First-principles data

Compound & Space group & Functional & Remark & Result & lab value \\
\hline
KLiBeCl$_4$ (potassium lithium beryllium chloride) & P2$_1$/m, monoclinic & r²SCAN & - & E$_{form}$ -1.95 eV atom⁻¹ & - \\
Zr$_2$TcIr intermetallic & Fm-3m, cubic & r²SCAN & - & avg. Bader vol. (Zr) 12.8 Å^3; avg. Bader vol. (Tc) 20.4 Å^3; avg. Bader vol. (Ir) 24.4 Å^3 & - \\
InGaF4 & Cmcm & r²SCAN & - & ΔE(VB1–VB2) 0.00 eV & - \\
SrLa3Rh & P63/mmc & r²SCAN & - & mean Bader charge on strontium atoms 0.90 e; mean Bader charge on lanthanum atoms 0.32 e; mean Bader charge on rhodium atoms -1.87 e & - \\
V$_6$CoAl intermetallic & Pm-3, cubic & r²SCAN & metallic, and in good metals electrons carry most of the heat & bulk/shear modulus ratio 2.15; longitudinal speed of sound 7.15 km/s; S-wave velocity V$_S$ 3.83 km/s; mean sound velocity v$_m$ 4.28 km/s; Debye temperature T$_D$ 543 K; minimum lattice thermal conductivity 1.5 W/m-K & - \\
rock-salt scandium nitride & - & r²SCAN & - & shear modulus μ 169 GPa; tensile modulus 401 GPa; Poisson's ratio σ 0.19; ρ 4.30 g/cm³; bulk modulus B 213 GPa; A$_U$ 0.03 & density = 4.21 g/cm³ (B1), bulk modulus = 221 GPa (powder, synchrotron XRD in a diamond anvil cell to 53.9 GPa) \\
Y$_2$Pt$_3$ZnSn$_4$ intermetallic & P-4m2, tetragonal & r²SCAN & - & reflectivity for light of wavelength 450 nm 47 %; reflectivity for light of wavelength 550 nm 49 %; reflectivity for light of wavelength 633 nm 48 %; reflectivity for light of wavelength 650 nm 47 % & - \\
Rb2HgCdF6 & Fm-3m & r²SCAN & - & Cd–F nearest-neighbor distance 2.20 angstrom; Hg–F nearest-neighbor distance 2.28 angstrom; Rb–F nearest-neighbor distance 3.17 angstrom & - \\
Sr2DyRuO6 & P21/c & r²SCAN & - & bulk/shear modulus ratio 2.08; longitudinal speed of sound 6.20 km/s; S-wave velocity V$_S$ 3.36 km/s; mean sound velocity v$_m$ 3.75 km/s; Debye temperature T$_D$ 467 K; minimum lattice thermal conductivity 1.3 W/m-K & - \\
Sc$_2$Fe$_2$C$_3$ (scandium iron carbide) & C2/m, monoclinic & r²SCAN & - & single-crystal elastic constant C44 100 GPa; single-crystal elastic constant C55 56.7 GPa; single-crystal elastic constant C66 133 GPa; single-crystal elastic constant C15 -21.2 GPa; single-crystal elastic constant C25 2.3 GPa; single-crystal elastic constant C35 25.3 GPa & - \\
Ti$_6$MoFe$_5$ intermetallic & Immm, orthorhombic & r²SCAN & - & plasma frequency 4.29 eV; r.m.s. Fermi speed 4.19 ×10⁵ m/s; interconnect figure of merit ρλ 11.9 ×10⁻¹⁶ Ω m²; smallest principal plasma frequency 4.14 eV; ω$_p$,max 4.50 eV; figure of merit ρλ along the optimal transport axis 11.2 ×10⁻¹⁶ Ω m² & - \\
Cu$_6$Zn$_6$In intermetallic & Immm, orthorhombic & r²SCAN & - & plasma frequency 5.62 eV; r.m.s. Fermi speed 9.41 ×10⁵ m/s; interconnect figure of merit ρλ 15.5 ×10⁻¹⁶ Ω m²; smallest principal plasma frequency 5.05 eV; ω$_p$,max 6.09 eV; figure of merit ρλ along the optimal transport axis 13.8 ×10⁻¹⁶ Ω m² & - \\
HgCd$_2$O$_3$ (mercury cadmium oxide) & Imm2, orthorhombic & r²SCAN & - & reflectivity for light of wavelength 450 nm 14 %; reflectivity for light of wavelength 550 nm 15 %; reflectivity for light of wavelength 633 nm 16 %; reflectivity for light of wavelength 650 nm 16 % & - \\
V$_4$Mn$_2$Fe$_3$ intermetallic & P-3m1, trigonal & r²SCAN & - & reflectivity for light of wavelength 450 nm 51 %; reflectivity for light of wavelength 550 nm 49 %; reflectivity for light of wavelength 633 nm 52 %; reflectivity for light of wavelength 650 nm 52 % & - \\
Ca2MnWO6 & R3 & r²SCAN+U & - & mean atomic spin moment of manganese including its induced spin density 5 Bohr magnetons & - \\
Co21B6Sb2 & Fm-3m & r²SCAN & - & volume scaling exponent of the magnetic moment 2.25; bulk modulus B 209 GPa & - \\
phosphorus oxynitride & Cc, monoclinic & r²SCAN & - & bulk modulus B 54.7 GPa & PON (alloy, I-42d): bulk modulus = 71 GPa (X-ray diffraction in a diamond anvil cell to 48 GPa) \\
YNbRh2Bi2 & Pmn21 & r²SCAN shifted to the HSE06 gap & - & long-wavelength limit of the optical refractive index n$_∞$ 4.25; clamped-ion dielectric permittivity ε(∞) 18.1; n at 589 nm 5.87; double refraction at long wavelengths 0.028; Δn at 589 nm 0.176; E$_{onset}$ (direct absorption, α = 1/μm) 1.50 eV & - \\
La$_3$Co$_2$Ga$_3$ intermetallic & C2/m, monoclinic & r²SCAN & - & C$_{abs}$/V of a small sphere in water (400–700 nm) 14 μm²/μm³; C$_{abs}$/V of a small sphere in water (700–1350 nm) 5.0 μm²/μm³ & - \\
Ta6Mn5Ir & Immm & r²SCAN & - & E$_{form}$ -0.18 eV atom⁻¹ & - \\
Ti$_2$MoAu$_2$ intermetallic & Cmmm, orthorhombic & r²SCAN & - & interband part of Im ε(ω) at a photon energy of 3 eV 19; interband part of Im ε(ω) at a photon energy of 5 eV 9.6 & - \\
Mn$_2$Cm$_2$O$_7$ & Fd-3m, cubic & r²SCAN+U & - & total magnetic moment 20 μB per formula unit; μ_0M_s 1.79 T & - \\
Bi$_2$InO$_4$Cl & P4/mmm, tetragonal & HSE & - & calculated energy band gap 2.56 eV & - \\
C$_3$H$_{16}$N$_6$O$_2$S$_3$ & C2/c, monoclinic & r²SCAN+rVV10 & - & shear modulus μ 7.6 GPa; tensile modulus 20.1 GPa; Poisson's ratio σ 0.31; ρ 1.55 g/cm³; bulk modulus B 17.2 GPa; A$_U$ 2.1 & - \\